Q: What does HSE06@PBE give for AgInGe$_{2}$O$_{6}$ (space group R$\bar{3}$)?
A: The calculated lowest direct bandgap is 2.871 eV.

Task: estimate the LDA result for TaN (space group P$\bar{6}$m2).
Answer: volume 10 Å³/atom
Measurements on it find a volume of 10.78 Å³/atom (diffraction).

Q: What does vdW-DF2 give for the (11$\bar{2}$0) surface plane of Ti$_{2}$PBr (space group P$\bar{6}$m2) (8.4 Å film)?
A: The DOS near E$_{F}$ (about ±0.2 eV) is 0.796 states/eV per atom.

Task: estimate the r2SCAN+D3(BJ) result for a sheet of In4Se3S (space group C2/m) (2 layers).
Answer: calculated lowest direct bandgap 1.626 eV

Q: What does r2SCAN+D3(BJ)-ATM give for a V$_\text{Al}$[0] center (site 1 of 4) in Mo$_{3}$Al$_{8}$ (space group C2/m) (33-atom cell)?
A: The DOS near E$_{F}$ (about ±0.4 eV) is 0.324 states/eV per atom.

Q: What does PBEsol give for an As$_\text{Ga}$[0] center in GaAl$_{2}$As$_{3}$ (space group C2/m) (30-atom cell, from the pure elements)?
A: The defect formation energy is 0.4 eV.

Task: estimate the PBEsol+U result for Ga substituting for Zn (site 4 of 4) in MgZn4O5 (space group R3m) (8.33% Ga).
Answer: calculated maximum gap around the Fermi energy 1.302 eV and calculated HOMO-LUMO gap 0.000 eV
In experiments on Zn0.8Mg0.2O (alloy, wurtzite, P63mc), the optical gap is 3.75 eV (film, 300 K, nominal composition, Mg fraction 0.1725 by EDX, Tauc plot of absorption).

Q: What does r2SCAN give for the (1 1 0) surface plane of TiTaSi$_{4}$ (space group C2/m) (3.4 Å film)?
A: The work function φ is 3.8 eV.